DFT results

DFT-r2SCAN run on HfNi3H4 (space group R3m, rhombohedral) finished: volumetric mass density = 9.33 g/cm3, energy above the convex hull of competing phases = 56 meV/atom, atomisation energy per atom = 3.93 eV atom⁻¹, D(EF) = 0.12 per eV per atom
DFT-r2SCAN run on TlCuF3 (space group I4/mcm, tetragonal) finished: volumetric mass density = 7.50 g/cm3, energy above the convex hull of competing phases = -32 meV/atom, atomisation energy per atom = 3.63 eV atom⁻¹
HSE06+D3 run on Tl2LuYO4 (space group P2/m, monoclinic) finished: calculated Eg (direct) = 2.64 eV, volumetric mass density = 9.37 g/cm3
DFT-r2SCAN run on HfNi2Si2 (space group I4/mmm, tetragonal) finished: discrepancy between the Ni d states below the Fermi level and those of Pd = 0.27 eV
DFT-r2SCAN run on NiZn2 (space group Pnma, orthorhombic) finished: E_f = -0.20 eV atom⁻¹
DFT-r2SCAN run on Th2ZrS6 (space group P-62m, hexagonal) finished: magnetic moment per atom = 0.00 Bohr magnetons per atom
r²SCAN+U run on NiAcF6 (space group C2/m, monoclinic) finished: V/N = 12.6 Å³ per atom
DFT-r2SCAN run on TiFeCoSb (space group F-43m, cubic) finished: volumetric mass density = 8.55 g/cm3, energy above the convex hull of competing phases = 245 meV/atom, atomisation energy per atom = 4.40 eV atom⁻¹, D(EF) = 0.21 per eV per atom
DD-RSH-CAM with spin-orbit coupling run on Ra2BaI6 (space group I4/mmm) finished: calculated energy band gap = 5.68 eV
DFT-r2SCAN run on UAl3C3 (space group P6_3/mmc, hexagonal) finished: E_f = -0.33 eV atom⁻¹
DFT-r2SCAN run on PaCoGe (space group C2/m, monoclinic) finished: magnetic moment per atom = 0.00 Bohr magnetons per atom
optB86b-vdW run on HgF4 (space group P21/c) finished: magnetic moment per atom = 0.00 Bohr magnetons per atom
r²SCAN+rVV10 run on K4SrAs2 (space group R-3m, rhombohedral) finished: magnetic moment per atom = 0.00 Bohr magnetons per atom
DFT-r2SCAN run on CrB-type ScGa finished: incompressibility = 83 GPa
r²SCAN+rVV10 run on BaCu2HfSe4 (space group C2/m, monoclinic) finished: magnetic moment per atom = 0.00 Bohr magnetons per atom
DFT-PBE run on Nb6InSn (space group F4132) finished: magnetic moment per atom = 0.00 Bohr magnetons per atom
DFT-r2SCAN run on CaSnF6 (space group R-3) finished: incompressibility = 6 GPa
DFT-r2SCAN run on Lu2Be4O (space group P-6m2, hexagonal) finished: incompressibility = 97 GPa
r²SCAN+rVV10 run on Cs6AuSbTe (space group Imm2) finished: E_f = -0.69 eV atom⁻¹
DFT-r2SCAN run on MnZrSe3 (space group Fddd, orthorhombic) finished: V/N = 24.1 Å³ per atom
DFT-PBE run on Gd2ZnSeS3 (space group Pc, monoclinic) finished: volumetric mass density = 5.76 g/cm3, atomisation energy per atom = 4.54 eV atom⁻¹
DFT-r2SCAN run on Sr2GdPd4As4 (space group Pmmm) finished: E_f = -1.01 eV atom⁻¹
PBEsol, quasi-harmonic to first order run on Pt3Ag3In8Al4 (space group P4/mmm, tetragonal) finished: direction-averaged linear CTE at 300 K from PBEsol = 15.0 10⁻⁶/K, PBEsol mean coefficient of linear thermal expansion (CLTE) between 300 and 1000 K = 15.5 10⁻⁶/K, average Grüneisen parameter at 300 K (PBEsol) = 1.91, αV BT (300 K, PBEsol) = 3.67 MPa/K
optB88-vdW run on orthorhombic PdSe2 (space group Pbca) finished: volumetric mass density = 6.59 g/cm3, D(EF) = 0.15 per eV per atom; vs measured: density 6.77 g/cm³ (distorted pyrite-type orthorhombic)
DFT-r2SCAN run on delafossite copper tantalum nitride (space group R-3m, rhombohedral), non-spin-polarized finished: incompressibility = 220 GPa
DFT-r2SCAN run on Fe9Co16Si7 (space group Fm-3m, cubic) finished: volumetric mass density = 7.72 g/cm3, energy above the convex hull of competing phases = 6 meV/atom, atomisation energy per atom = 5.08 eV atom⁻¹, D(EF) = 0.18 per eV per atom
r²SCAN+rVV10 run on LiCuO (space group P4/mmm, tetragonal) finished: E_f = -1.20 eV atom⁻¹; vs measured: LiCuO (I4/mmm): formation enthalpy -391.9 kJ/mol (powder, 298 K, oxide melt drop solution calorimetry)
DFT-r2SCAN run on Ni2ZrSb (space group P6_3/mmc, hexagonal) finished: V/N = 15.8 Å³ per atom
r²SCANh run on cadmium metaborate (CdB2O4) (space group Aea2, orthorhombic) finished: calculated Eg (direct) = 5.16 eV, volumetric mass density = 4.43 g/cm3, energy above the convex hull of competing phases = 40 meV/atom
r²SCAN+rVV10 run on RbCo2TeO6 (space group P312) finished: maximum local magnetic moment = 2.54 μ_B, magnetisation μ0M = 0.00 T, energy by which FM order is favored over the best competing order = -1 meV per magnetic atom
r²SCAN+rVV10 run on Au5Hg2P6 (space group C2/m, monoclinic) finished: volumetric mass density = 10.02 g/cm3, atomisation energy per atom = 3.34 eV atom⁻¹, D(EF) = 0.24 per eV per atom
DFT-r2SCAN run on Ti2RuBe (space group Fm-3m) finished: magnetic moment per atom = 0.00 Bohr magnetons per atom